DFT-PBEsol predicts that cadmium aluminate [R3m] (at the lattice parameters of CdGa2O4) has an average nearest-neighbour interatomic distance of 1.946 angstrom and an average first-shell bond length around the Al site of 1.950 angstrom. WC gives TaWB2 [R-3m] a density of states N(E) averaged over approximately E_F ± 0.2 eV of 0.347 states/eV per atom and a Fermi-surface average of v_F of 5.143 10⁵ m/s. PET-OMAD-S (machine-learned potential) gives HfPtSi2 [Pmn21] a volume of 15.2 Å^3/atom. DFT-HSE06 predicts that ScGa2AlN4 [Pm] (uniaxial [010] strain of +2%) (remark: doubtful: the k-points may have missed a band edge, or a crossing of bands) has a theoretical band gap of 3.82 eV. r2SCAN+rVV10 gives Ni2SSe [P-6m2] a lowest optical phonon frequency at Γ (imaginary shown as negative) of 102.0 cm⁻¹. rev-vdW-DF2 predicts that Sn3GeO4 [C2/m] (+3% uniaxial strain along [001]) has an a of 5.380 angstrom, a unit-cell edge length b of 5.369 angstrom, a c of 19.52 angstrom, a mass per unit volume of 5.806 g/cm^3, an average nearest-neighbour interatomic distance of 2.139 angstrom and a minimum distance from Ge to its nearest neighbors of 1.982 angstrom. Stillinger-Weber (force field) gives Hg2SSe [P3m1] ((0001)-plane biaxial strain: -1.2%) a strain energy E_s of 2.315 meV atom⁻¹ and a ⟨σ_∥⟩ (tension positive) of -1.193 GPa. PBE0+D3(BJ)-ATM predicts that SnSi4C5 [R3m] (at 6 GPa) has a theoretical minimum direct band gap of 4.288 eV. Experimentally, Si (Cmcm) has a smallest direct gap of 1.39 eV (powder, optical absorption edge). DFT-HSE06 gives open-framework silicon (Si24) a theoretical minimum direct band gap of 1.180 eV. optB88-vdW predicts that HfC [P3m1] has a density of states N(E) averaged over approximately E_F ± 0.2 eV of 0.339 states/eV per atom. As measured, Cd0.25Zn0.75S (alloy, P63mc) has a band gap of 3.2 eV (film, optical absorption). PBEsol0 predicts that CdZn3S4 [P3m1] has a theoretical band gap of 3.19 eV. MACE-MPA-0 (machine-learned potential) predicts that AuCuSnBi [P2/m] has a volume of 22.9 Å^3/atom. LDA (VWN) gives HfZrSe4 [Cmmm] (remark: doubtful: it includes the strain energy of another functional's geometry) a total energy with respect to the P-4m2 structure of -109.3 meV atom⁻¹. PBE+D3(BJ) predicts that TiSnSe2Te2 [Pm] has a formation energy from the elements of -0.53 eV per atom. DFT-PBE predicts that AuLi5Cl6 [R3] (uniaxial strain ∥ [0001]: +2.4%, transverse dimensions constant) has an electron effective mass m* of 0.61 m_e. MACE-MPA-0+D3(BJ) (machine-learned potential) gives Ba2SeS [P4/mmm] (+3.6% biaxial strain in the (001) plane, other dimensions held) a lowest optical phonon frequency at Γ (imaginary shown as negative) of 53.87 cm⁻¹. As measured, unstrained GaAs (F-43m) has a band gap of 1.5 eV (0 K). DFT-HSE06 gives wurtzite gallium arsenide [P63mc] (uniaxial [11-20] strain of +2.4%) a theoretical band gap of 0.76 eV. DFT-HSE06 predicts that In2AlP3 [P3m1] has a theoretical band gap of 1.82 eV. PET-MAD-S 1.6 (machine-learned potential) predicts that W2SO9 [P4/mmm] (remark: without LO-TO splitting) has an ω_max(Γ) of 1019 cm⁻¹. DFT-PBEsol predicts that octalithium stannate [R-3] has an electron effective mass m* of 0.61 m_e. Experiment gives unstrained CuCl (F-43m) a highest zone-centre phonon of 166 cm⁻¹ (4.2 K, inelastic neutron scattering). PBE+D3(BJ) predicts that wurtzite copper(I) chloride [P63mc] (uniaxial [1-100] strain of +2%) (remark: without LO-TO splitting) has an ω_max(Γ) of 269 cm⁻¹. In the lab, MgGeO3 (R-3) shows a highest zone-centre phonon of 719 cm⁻¹ (powder, 293 K, Raman spectroscopy). DFT (LDA) gives magnesium metagermanate ilmenite (remark: without LO-TO splitting) an ω_max(Γ) of 706 cm⁻¹. rev-vdW-DF2 gives WMoO6 [Pm] ((001)-plane biaxial strain: +1%) (remark: doubtful) a directionally averaged hole effective mass (harmonic mean) of 1.835 m_e. MACE-MPA-0 (machine-learned potential) gives RbCaInP2 [P-4m2] ((001)-plane biaxial strain: -1.2%) a strain energy E_s of 1.409 meV atom⁻¹ and a ⟨σ_∥⟩ (tension positive) of -0.574 GPa. Measurements on unstrained SiC (P3m1) find a volume of 10.35 Å³/atom (diffraction). PET-MAD-S 1.6 (machine-learned potential) predicts that 21R-silicon carbide [R3m] (uniaxial [1-100] strain of +0.75%) has a volume of 10.4 Å^3/atom. PET-OMat-S (machine-learned potential) gives Pd2Ir2GeSi3 [Pm] a formation energy from the elements of -0.57 eV per atom. DFT-PBE gives CePbIn2O6 [R32] (remark: doubtful) an electron effective mass m* of 7.03 m_e. DFT-PBE gives L10 NiFe [P4/mmm] a K_0 of 186 GPa. HSE06@PBE predicts that Mg3Zn3Al4N8 [C2] (+1.5% uniaxial strain along [010]) has a theoretical minimum direct band gap of 3.362 eV. In the lab, Cd (P63/mmc) shows a = 2.979, c = 5.618 Å (HCP) and a density of 8.65 g/cm³ (distorted hexagonal). DFT-PBEsol predicts that hcp cadmium has an a of 2.936 angstrom, a c of 5.741 angstrom, a mass per unit volume of 8.712 g/cm^3 and an average nearest-neighbour interatomic distance of 2.936 angstrom. SevenNet-0+D3(BJ) (machine-learned potential) predicts that BeCdZnTe3 [P3m1] has a shear modulus (VRH average) of 12.02 GPa, a VRH Young's modulus of 33.20 GPa, a C11 of 63.77 GPa, a C12 of 37.53 GPa, a C13 of 34.54 GPa and a C33 of 81.21 GPa. DFT-PBE predicts that Sr3LaSi8 [R32] has a density of states N(E) averaged over approximately E_F ± 0.4 eV of 0.359 states/eV per atom.